Calculated properties

crystal; symmetry; method; formation enthalpy [eV/atom]; experiment
BaCaP6; Cm; r2SCAN+rVV10; -0.75; -
HgPt(CN)2; Aem2, orthorhombic; r2SCAN+rVV10; 0.24; -
AcSCl; F-43m; r²SCAN; -2.68; -
RbRh2O4; P2/m; r²SCAN; -1.13; -
lanthanum cobalt oxide (LaCoO3); P-1, triclinic; r2SCAN+U; -2.55; LaCoO3 (R-3c): formation enthalpy -1232 kJ/mol, or -2.554 eV/atom (powder, 298.15 K, acid solution calorimetry)
marcasite-type RuSb2; Pnnm; optB86b-vdW; -0.21; formation enthalpy -50.4 kJ/mol (give or take 0.016, by direct synthesis calorimetry)
Ti-Fe-Ir-Zn compound Ti2FeIr4Zn; P4/mmm, tetragonal; r²SCAN; -0.67; -
Mg(ClO4)2; P21/c; r²SCAN; -0.53; formation enthalpy -135.97 kcal/mol (298 K)
potassium chromium sulfide (KCrS2); Fd-3m, cubic; r²SCAN; -1.16; -
takedaite (Ca3(BO3)2); -; r²SCAN; -3.15; formation enthalpy -3429.1 kJ/mol (298 K)
Ti-V-Mn-Co compound Ti4VMn6Co; R-3m, rhombohedral; r²SCAN; -0.16; -
Sr3Ru2Tc2O12; P-4; r²SCAN; -2.04; -
FeOF; P21/c; HSE; -2.16; -
AlHSiO4; P2/m, monoclinic; GGA-PBE; -2.33; -
perovskite CeLuO3; -; r2SCAN+U; -3.86; -
Pb3Sb4O13; R3m, rhombohedral; r²SCAN; -1.52; -